Computed values

Calculations on Au4PbGeP4 [Amm2] with DFT-PBE yield a cell volume per atom of 21.0 A^3/atom.

Calculations on FeNi [No. 166] with DFT (r2SCAN) yield a net magnetic moment μ of 1.72 Bohr magnetons per atom. Experimentally, Fe0.5Ni0.5 (alloy, Fm-3m) has a saturation moment per atom of 1.69 μB (experimental value quoted from Swartzendruber et al.).

Calculations on SnGe [No. 8] (+0.5% (001) biaxial strain) with DFT-PBE yield a lattice parameter a of 6.205 Å, a unit-cell parameter b of 5.644 Å, a c of 11.03 Å, a D_calc of 6.582 g/cm^3, a mean nearest-neighbour (NN) spacing of 2.773 Å and a minimum distance from Ge to its nearest neighbors of 2.688 Å.

With DFT-PBE, we obtain for Co2PtPd [Cmmm] (+2% uniaxial strain along [001], other dimensions held) a DOS within ~0.2 eV of E_F of 1.261 states/eV per atom, a mean Fermi speed of 2.959 10⁵ m/s, a spin polarization near the Fermi level of -71.26 %, a maximum local spin moment of 1.932 μ_B and a stress along the uniaxial loading direction (positive for tension) of 6.751 GPa.